Simulation summary

Q: What does PBEsol give for tetragonal SnPd<sub>6</sub>Mg<sub>3</sub> (No. 123)?
A: The average volume per atom is 16 Å³ per atom.

Q: What does r2SCAN give for cubic Sc<sub>5</sub>MgO<sub>8</sub> (No. 216)?
A: The average volume per atom is 12 Å³ per atom.

Task: estimate the r2SCAN+rVV10 result for ZnGeTe2 (P3m1).
Answer: average volume per atom 28 Å³ per atom

Q: What does r2SCAN give for hexagonal Zr<sub>4</sub>CN<sub>3</sub> (No. 194)?
A: The average volume per atom is 12 Å³ per atom.

Task: estimate the r2SCAN result for monoclinic Cd<sub>3</sub>Cu<sub>2</sub>Y<sub>4</sub> (No. 10).
Answer: average volume per atom 23 Å³ per atom

Task: estimate the PBEsol result for orthorhombic ScYTe<sub>6</sub> (No. 38).
Answer: average volume per atom 28 Å³ per atom

Q: What does r2SCAN+U give for monoclinic MnBa<sub>2</sub>O<sub>3</sub> (No. 15)?
A: The average volume per atom is 18 Å³ per atom.
Experimentally, MnBa2O3 (Cc) has a volume of 17.88 Å³/atom (diffraction).

Q: What does r2SCAN give for monoclinic Sn<sub>4</sub>ZnNa<sub>2</sub>Ge (No. 9)?
A: The average volume per atom is 27 Å³ per atom.

Q: What does HSE06 give for orthorhombic SnZnHg<sub>2</sub>Rb<sub>2</sub>Sb<sub>4</sub> (No. 18)?
A: The average volume per atom is 38 Å³ per atom.

Task: estimate the PBEsol result for Na3Ca5Bi6 (R3).
Answer: average volume per atom 31 Å³ per atom

Task: estimate the r2SCAN result for Sc4Nb5C4N5 (P-3m1).
Answer: average volume per atom 11 Å³ per atom

Task: estimate the B3LYP result for monoclinic Ti<sub>7</sub>AlKO<sub>16</sub> (No. 6).
Answer: average volume per atom 16 Å³ per atom

Task: estimate the HSE06+D3 result for cubic MgNa<sub>2</sub>Si (No. 216).
Answer: average volume per atom 19 Å³ per atom

Task: estimate the rev-vdW-DF2 result for LaC2 (Immm).
Answer: average volume per atom 16 Å³ per atom
Measurements on LaC2 (I4/mmm) find a volume of 16.95 Å³/atom (diffraction).

Q: What does OFR2 give for tetragonal NiCoV<sub>2</sub> (No. 139)?
A: The average volume per atom is 11 Å³ per atom.

Task: estimate the r2SCAN+rVV10 result for pilsenite (Bi<sub>4</sub>Te<sub>3</sub>).
Answer: average volume per atom 35 Å³ per atom
Experimentally, it has a volume of 34.22 Å³/atom (diffraction).

Task: estimate the r2SCAN result for rhombohedral Os<sub>4</sub>Ge<sub>3</sub>Si (No. 146).
Answer: average volume per atom 14 Å³ per atom

Q: What does r2SCAN give for cubic Tc<sub>2</sub>Sc (No. 227)?
A: The average volume per atom is 17 Å³ per atom.

Task: estimate the r2SCAN+U result for ReO3-type FeF<sub>3</sub> (No. 221).
Answer: average volume per atom 14 Å³ per atom
Experimentally, FeF3 (R-3c) has a volume of 12.98 Å³/atom (diffraction).

Q: What does r2SCAN+rVV10 give for tetragonal HgMg<sub>3</sub>Te<sub>4</sub> (No. 121)?
A: The average volume per atom is 34 Å³ per atom.

Q: What does r2SCAN give for hexagonal Al<sub>4</sub>Hf<sub>4</sub>C<sub>5</sub> (No. 187)?
A: The average volume per atom is 13 Å³ per atom.

Q: What does HSE06+D3 give for Cd3ZnTe4 (I-42m)?
A: The average volume per atom is 32 Å³ per atom.

Task: estimate the r2SCAN result for orthorhombic ScBiS<sub>3</sub> (No. 62).
Answer: average volume per atom 23 Å³ per atom

Q: What does r2SCAN+rVV10 give for rhombohedral Ge<sub>13</sub>Te<sub>10</sub>S<sub>3</sub> (No. 146)?
A: The average volume per atom is 26 Å³ per atom.

Q: What does r2SCAN give for LiInGaAsS2 (Imm2)?
A: The average volume per atom is 23 Å³ per atom.

Task: estimate the r2SCAN result for MgAlF5 (Immm).
Answer: average volume per atom 11 Å³ per atom

Task: estimate the r2SCAN result for trigonal Hf<sub>3</sub>Te<sub>5</sub>S (No. 156).
Answer: average volume per atom 31 Å³ per atom

Task: estimate the r2SCAN result for tetragonal FeNaS<sub>2</sub> (No. 122).
Answer: average volume per atom 23 Å³ per atom
When FeNaS2 (I222) is measured, the volume is 22.84 Å³/atom (diffraction).

Q: What does r2SCAN give for BeGeSe3 (Cc)?
A: The average volume per atom is 23 Å³ per atom.

Task: estimate the r2SCAN result for trigonal Zr<sub>5</sub>Cl<sub>4</sub> (No. 164).
Answer: average volume per atom 23 Å³ per atom

Task: estimate the r2SCAN result for rhombohedral Hf<sub>2</sub>O<sub>13</sub>S<sub>3</sub> (No. 167).
Answer: average volume per atom 13 Å³ per atom

Task: estimate the HSE06 result for orthorhombic BeZn<sub>5</sub>Se<sub>4</sub>Br<sub>4</sub> (No. 35).
Answer: average volume per atom 27 Å³ per atom